Formula	Space group	System	experiment	Functional	Remark	Result
BiCa2F	P21/c, #14	Ca interstitial, in the growth that favours it most	-	r2SCAN+rVV10 with HSE06 band edges	further charges may be stable	formation energy with Fermi level at valence band top (charge +2) -0.24 eV
PuI4	P-1, #2	-	-	r2SCAN+rVV10	-	energy above hull 75 meV/atom
Cu2BaSiSeS3	P1, #1	-	-	r2SCAN	-	rms displacement along one axis at 0 K (Ba) 0.043 Å; rms displacement along one axis at 0 K (Cu) 0.059 Å; rms displacement along one axis at 0 K (Si) 0.049 Å; rms displacement along one axis at 0 K (Se) 0.046 Å; rms displacement along one axis at 0 K (S) 0.055 Å
Nb2O2(SO4)3	Pna21	C on O's site, site 4a at 0.21 0.47 0.04, in the growth that favours it most	-	r2SCAN with HSE06 band edges	-	formation energy with Fermi level at valence band top (charge +2) 0.09 eV
LaNbO4	I41/a	Nb on La's site, in the growth that favours it most	-	r2SCAN with HSE06 band edges	-	formation energy with Fermi level in mid gap 0.39 eV
NiOsF6	R-3	-	-	r2SCAN+U	-	field gradient Vzz (Os) 44.0 ×10²¹ V/m²; field gradient's asymmetry (Os) 0.08
SnMgCu2Se4	P-42m, #111	holes	-	HSE06+SOC	-	Seebeck coefficient at 300 K (doping 1e+18 per cm³) 509 μV/K; Seebeck coefficient at 300 K (doping 1e+19 per cm³) 314 μV/K; Seebeck coefficient at 300 K (doping 1e+20 per cm³) 143 μV/K; Seebeck coefficient at 300 K (doping 1e+21 per cm³) 60 μV/K
PtPd5Sc2	Pbam, #55	-	-	r2SCAN	-	field gradient Vzz (Pt) -15.0 ×10²¹ V/m²; field gradient's asymmetry (Pt) 0.11
La2VPt3Si4	P-4m2	-	-	r2SCAN	-	quadrupole coupling size (V) 0.198 MHz; highest NQR line (V) 0.042 MHz
ordered MnTe0.75Se0.25	P-6m2, #187	-	-	r2SCAN	-	Neel temperature 375 K; mean field temperature 501 K; Curie Weiss temperature -566 K; magnon bandwidth 58 meV; fastest magnon speed 26 km/s; slowest magnon speed 17 km/s
Ir3WY2	P63/mmc, #194	-	-	r2SCAN	-	field gradient Vzz (Ir) -14.0 ×10²¹ V/m²; field gradient's asymmetry (Ir) 0.60
Au4AgPt4	I4/mmm, #139	-	-	r2SCAN	-	quadrupole coupling size (Au) 58.4 MHz; highest NQR line (Au) 29.8 MHz
Rh2S3	Pbcn	on the r2SCAN structure	band gap 0.8 eV (300 K, thermal activation)	G₀W₀@r2SCAN, plus r2SCAN's shift by spin-orbit coupling	-	calculated band gap 0.76 eV
Au5Ir2Ba12	C2/m, #12	193Ir Mössbauer spectrum	-	r2SCAN	-	quadrupole splitting (Ir) 0.99 mm/s; field gradient Vzz (Ir) 5.78 ×10²¹ V/m²; field gradient's asymmetry (Ir) 0.84
CdC2O2N2H6I2	P-1, #2	-	-	r2SCAN+rVV10 and r2SCAN	-	hole Frohlich coupling 5.81
AgTi2	I4/mmm, #139	-	formation enthalpy -6.901 kJ/mol (powder, direct synthesis calorimetry)	PBE0	-	energy of formation -0.02 eV per atom